{"formula": "ZnHg₃Te₄", "sg": "Amm2, no. 38", "xc": "HISS", "atomic volume [A^3/atom]": 34.9}
{"formula": "SiO₂", "sg": "Ibam, no. 72", "case": "at 6 GPa", "observed": "SiO2 (P3221) at ambient pressure: volume = 13.03 Å³/atom (diffraction)", "xc": "PET-MAD-S 1.6+D3(BJ) (machine-learned potential)", "atomic volume [A^3/atom]": 10.8}
{"formula": "In₄Ga₂P₃As₃", "sg": "P3m1, no. 156", "case": "at 4 GPa", "xc": "r2SCAN meta-GGA", "atomic volume [A^3/atom]": 23.9}
{"formula": "InGaAlBN₄", "sg": "I4̄, no. 82", "xc": "DFT (PBEsol)", "atomic volume [A^3/atom]": 10.4}
{"formula": "HfRhCuAl", "sg": "F4̄3m, no. 216", "xc": "HSE06 hybrid DFT", "atomic volume [A^3/atom]": 15.2}
{"formula": "Sc₂Au₃In₂", "sg": "R3̄m, no. 166", "xc": "HSE06 hybrid DFT", "atomic volume [A^3/atom]": 21.4}
{"formula": "La₄S₄TeSe", "sg": "C2/m, no. 12", "xc": "DFT-LDA", "atomic volume [A^3/atom]": 32.8}
{"formula": "BeZnGe₂N₄", "sg": "I4̄, no. 82", "xc": "DFT (PBEsol)", "atomic volume [A^3/atom]": 10.2}
{"formula": "RhIr₂", "sg": "I4/mmm, no. 139", "xc": "r²SCAN+rVV10", "atomic volume [A^3/atom]": 13.9}
{"formula": "BaCuZn₂Ga", "sg": "Imm2, no. 44", "xc": "r2SCAN meta-GGA", "atomic volume [A^3/atom]": 21.2}
{"formula": "In₆P₃AsSb₂", "sg": "P3m1, no. 156", "xc": "PET-OMat-S (machine-learned potential)", "atomic volume [A^3/atom]": 30.2}
{"formula": "In₂SnS", "sg": "I4̄2d, no. 122", "case": "(001) biaxial strain, ε = +1.5%", "xc": "HSE06 hybrid DFT", "atomic volume [A^3/atom]": 31.3}
{"formula": "Mg₃Rh₂Ni", "sg": "Cmmm, no. 65", "xc": "PET-OMat-S (machine-learned potential)", "atomic volume [A^3/atom]": 14.8}
{"formula": "Lu₂Sc₄TaO₁₂", "sg": "P1, no. 1", "xc": "DFT (PBEsol)", "atomic volume [A^3/atom]": 11.7}
{"formula": "Co₄NiPtGa₆", "sg": "I4/mmm, no. 139", "case": "at 15 GPa", "xc": "PET-OMat-S (machine-learned potential)", "atomic volume [A^3/atom]": 11.7}
{"formula": "MgZn₂O₃", "sg": "I4̄m2, no. 119", "case": "(001) biaxial strain, ε = +2%", "xc": "r2SCAN meta-GGA", "atomic volume [A^3/atom]": 11.9}
{"formula": "Ag2GaBSe2S2", "sg": "C2", "xc": "DFT-LDA", "atomic volume [A^3/atom]": 19.3}
{"formula": "CuNbAl₂", "sg": "P4/mmm, no. 123", "xc": "DFT (PBEsol)", "atomic volume [A^3/atom]": 14.6}
{"formula": "Pt4AlGa3Ge4", "sg": "P-43m", "case": "-1% uniaxial strain along [001]", "xc": "CHGNet 0.3.0 (machine-learned potential)", "atomic volume [A^3/atom]": 18.2}
{"formula": "InSnSb", "sg": "P3m1", "case": "-0.75% uniaxial strain along [0001]", "xc": "HSE06 hybrid DFT", "atomic volume [A^3/atom]": 29.4}
{"formula": "LaRu₂Zn₃", "sg": "P6/mmm, no. 191", "xc": "r2SCAN meta-GGA", "atomic volume [A^3/atom]": 17.1}
{"formula": "YMo₂B₆", "sg": "P6/mmm, no. 191", "xc": "MACE-MPA-0 (machine-learned potential)", "atomic volume [A^3/atom]": 9.7}
{"formula": "Al7P5As2", "sg": "R3m", "xc": "GFN1-xTB (tight binding)", "atomic volume [A^3/atom]": 21.5}
{"formula": "Mn₂As₅P₃", "sg": "P1, no. 1", "xc": "r²SCAN+rVV10", "atomic volume [A^3/atom]": 16.5}
{"formula": "ErAu₅", "sg": "F4̄3m, no. 216", "xc": "DFT (PBEsol)", "atomic volume [A^3/atom]": 19.0}
{"formula": "Sc₂NbB₆", "sg": "P6/mmm, no. 191", "xc": "DFT-LDA", "atomic volume [A^3/atom]": 9.2}
{"formula": "KLuO2", "sg": "P63/mmc", "xc": "r²SCAN+D3(BJ)-ATM", "atomic volume [A^3/atom]": 15.1}
{"formula": "Mg₂GeSiAs₄", "sg": "I4̄, no. 82", "xc": "r2SCAN meta-GGA", "atomic volume [A^3/atom]": 24.0}
{"formula": "GaAl₂N₃", "sg": "P6₃mc, no. 186", "case": "at 16 GPa", "xc": "PET-OMat-S (machine-learned potential)", "atomic volume [A^3/atom]": 10.2}
{"formula": "V₅Ru", "sg": "Cmmm, no. 65", "xc": "r²SCAN+SOC", "atomic volume [A^3/atom]": 13.2}
{"formula": "ZrPdZn₂", "sg": "Imm2, no. 44", "xc": "WC", "atomic volume [A^3/atom]": 15.6}
{"formula": "FeN", "sg": "I4/mmm", "observed": "FeN (F-43m): volume = 9.99 Å³/atom (diffraction)", "xc": "HSE06 hybrid DFT", "atomic volume [A^3/atom]": 9.5}